formula, space group, system, method, remark, result, experiment
CdZnS2, P-4m2, "+1.6% biaxial strain in the (110) plane, other dimensions held", vdW-DF-cx, -, energy relative to the unstrained structure 5.328 meV/atom; mean in-plane stress σ∥ (positive = tensile) 2.344 GPa, -
Al₄InGaP₄As₂, Cm, +4.5% strain applied along the [001] axis, DFT (r2SCAN), -, longest Al–X distance (X = first-shell neighbor) 2.531 Å; average transverse strain -1.033 %, -
ordered Zr₁.₅Ti₀.₅CSn, P3m1, -, WC, -, density of states N(E) averaged over approximately EF ± 0.2 eV 0.424 states/eV per atom, -
SrY₃Mg₄, P4/mmm, lattice fixed to that of SrCa₃Mg₄, DFT (r2SCAN), -, density of states N(E) averaged over approximately EF ± 0.2 eV 1.042 states/eV per atom; Hill shear modulus 18.49 GPa; aggregate Young's modulus Y (VRH) 44.72 GPa; second-order elastic constant C11 60.34 GPa; second-order elastic constant C12 -2.71 GPa; second-order elastic constant C13 19.69 GPa, -
RbSrSb, P6₃/mmc, -, SCAN+rVV10, -, me* 0.39 m_e, -
silver indium telluride, Pmn2₁, -, r²SCAN-L, -, density of states N(E) averaged over approximately EF ± 0.4 eV 0.084 states/eV per atom, -
monoclinic copper germanium sulfide, -, -, DFT-PBEsol, -, E_f -0.4 eV/atom, "formation enthalpy = -213.7 kJ/mol, or -0.3691 eV/atom (298 K, EMF with Cu4RbCl3I2 solid electrolyte)"
Sc₄Sb₃Se, Cmmm, -, LAK, -, calculated band gap 0.0 eV, -
Ca₂Sn₃O₈, C2/m, -, DFT-PBEsol, -, bulk modulus K 116 GPa, -
barium hexafluoroiridate(IV), R-3m, -1.5% strain applied along the [11-20] axis, DFT (r2SCAN), -, average volume per atom 15 Å³/atom, "unstrained BaIrF6 (R-3): volume = 14.38 Å³/atom (293 K, diffraction)"
Be₄CdTe₅, P3m1, -, DFT-PBEsol, -, hole effective mass (harmonic mean over directions) 0.418 m_e, -
Ag₃Al₅, Cm, -1% isotropic strain within the (001) plane, DFT (r2SCAN), -, average volume per atom 16 Å³/atom, -
BiAs₇S₁₂, Pm, -0.8% isotropic strain within the (010) plane, r²SCAN+D3(BJ), -, energy relative to the unstrained structure 0.372 meV/atom; mean in-plane stress σ∥ (positive = tensile) -0.318 GPa, -
LaScO3, R-3c, on the lattice of LaAlO3, DFT-PBEsol, -, calculated direct band gap 4.401 eV, unstrained LaScO3 (Pnma): band gap = 6.0 eV (onset of optical conductivity)
BaHfV2O8, P-3m1, -, DFT (r2SCAN), -, average volume per atom 17 Å³/atom, -
aluminum tetraoxycarbide, Cmc2₁, +1.5% axial strain along [001] at fixed cross-section, DFT (LDA), -, me* 0.39 m_e, -
BaCuO2, Cmmm, -, N12, -, average volume per atom 15 Å³/atom, -
CoAu₅Al₂Bi₂, P3m1, -, DFT (r2SCAN), -, E_f 0.0 eV/atom, -
C₁₄H₁₈Br₂At₂N₂, P-1, +0.75% strain applied along the [100] axis, hybrid DFT (HSE06), -, calculated band gap 3.5 eV, -
ordered PbTe₀.₅Se₀.₅, P4mm, -, DFT (r2SCAN), -, density of states N(E) averaged over approximately EF ± 0.4 eV 0.250 states/eV per atom, -
TiPtNi₂Si₄, Pm, -, PET-OMat-S (machine-learned potential), -, Hill shear modulus 52.10 GPa; aggregate Young's modulus Y (VRH) 139.9 GPa; isotropic Poisson ratio (VRH) 0.343; isotropic aggregate VP 5.540 km s⁻¹; transverse elastic wave velocity in the polycrystal 2.712 km s⁻¹; elastic Debye temperature θD 377.6 K, -
Rb2ZrI3Br3, R-3m, at 2 GPa, DD-r²SCANH, -, calculated direct band gap 3.372 eV, -
Pt12In2AlGa, I4/mmm, -, DFT (r2SCAN), doubtful: it includes the strain energy of another functional's geometry, E_f -0.5 eV/atom, -
AlW₅, C2/m, -, EAM (force field), -, lowest zone-center optical phonon frequency (negative if imaginary) 115.5 1/cm, -
C₇H₅P, Pc, -, DFT (LDA), -, calculated direct band gap 3.273 eV, -
ScMnPt₂, P4/mmm, -2.4% isotropic strain within the (001) plane, PBEsol+SOC, -, density of states N(E) averaged over approximately EF ± 0.2 eV 0.477 states/eV per atom; maximum local spin moment 3.471 μB; maximum on-site orbital magnetic moment (absolute value) 0.044 μB, -
BiSbSe3, P21/m, -, DFT (r2SCAN), doubtful, me* 0.17 m_e, -
Sr₂In₆Pb, P-3m1, -, DFT (r2SCAN), -, average volume per atom 29 Å³/atom, -
Zr₂MnRh, Immm, -, MACE-MPA-0 (machine-learned potential), -, E_f -0.5 eV/atom, -
InGeSb, R3m, -, hybrid DFT (HSE06), doubtful: it includes the strain energy of another functional's geometry, E_f 0.1 eV/atom, -
Ga₄Al₃As₇, R3, 2 GPa, GFN1-xTB (tight binding), -, average volume per atom 22 Å³/atom, -
TiAg₄Cu₅, P3m1, -, PET-OMat-S (machine-learned potential), -, E_f 0.1 eV/atom, -